Computed values

Formula, Symmetry, System, Method, Atomic volume [A^3/atom], expt.
orthorhombic zirconium(IV) oxide (ZrO2), Pbca, -, PET-OMat-S (machine-learned potential), 13.6, ZrO2 (P21/c): volume 11.72 Å³/atom (diffraction)
rhombohedral Zn5CdSe6, R3m, -, r²SCAN, 23.7, -
MnPt5, Cmmm, -2% biaxial strain in the (010) plane, PET-OMat-S (machine-learned potential), 15.1, -
triclinic Nb2O2IBr3, P1, uniaxial strain ∥ [010]: +2%, HSE06+D3(BJ), 23.1, -
Ti2WNi, P4/mmm, -, r2SCAN+rVV10, 14.6, -
rhombohedral ZnHg3PbTe5, R3m, -, r2SCAN+SOC, 36.0, -
orthorhombic WGe3O8, Immm, -, GGA-PBEsol, 10.1, -
trigonal ordered Si0.4375Ge0.5625, P3m1, uniaxial strain ∥ [0001]: +1.6%, GGA-PBEsol, 21.7, -
tetragonal Pt8Mo, I4/mmm, -, r²SCAN, 15.3, -
tetragonal strontium metaplumbate (SrPbO3), I4/mcm, -, GGA-PBEsol, 14.7, SrPbO3 (Pnma): volume 14.54 Å³/atom (diffraction)
HfNiCuSi2, I-4m2, -, r²SCAN, 13.6, -
Sr2PbO4-type dicadmium stannate, -, -, CHGNet 0.3.0+D3(BJ) (machine-learned potential), 13.0, volume 12.51 Å³/atom (diffraction)
Pt3Cu2, R-3m, at 12 GPa, MEAM (force field), 13.4, -
GaAl2As3, Imm2, -, GGA-PBEsol, 22.8, -
VAu4, I4/mmm, +3% biaxial strain in the (001) plane, r²SCAN, 16.9, -
cubic InLa2Si, Fm-3m, -, GGA-PBEsol, 26.9, -
BeZnTe2, P3m1, -, GGA-PBEsol, 25.0, -
GaAlN2, I-42d, -, r²SCAN, 10.9, -
triclinic OsSi4P4, P1, uniaxial strain ∥ [010]: +1.5%, PET-OMat-S+D3(BJ) (machine-learned potential), 16.7, -
BaCa2I6, P-31m, -, r²SCAN, 46.2, -
TaNb2Mo3, P4/mmm, -, r²SCAN, 16.7, -
rhombohedral AlGaO3, R-3, -, GGA-PBEsol, 9.1, -
cubic Ba4PoTe3, Pm-3m, -, r2SCAN+D4, 44.2, -
orthorhombic Pt3SiGe, Cmcm, -, HISS, 15.3, -
GeClI, Pnma, -, rVV10, 30.6, -
MgNi4Sb, F-43m, -, PET-OMat-S (machine-learned potential), 13.6, -
Sc3InN4, Pm-3m, at 6 GPa, r²SCAN, 11.5, -
tetragonal RbCsGeCl4, I4mm, uniaxial strain ∥ [110]: -1%, PET-MAD-S 1.6 (machine-learned potential), 32.9, -
B2 ZrRh, -, -, r²SCAN, 17.6, volume 17.24 Å³/atom (diffraction)
ZrTi, P-6m2, 1 + 1 superlattice, EAM (force field), 20.4, -
B19 IrW, Pmma, (010) in-plane biaxial strain of -0.75%, r²SCAN, 14.7, unstrained IrW (Pmma): volume 14.78 Å³/atom (diffraction)
SrPbF4, R-3m, -, PET-MAD-S 1.6 (machine-learned potential), 16.8, -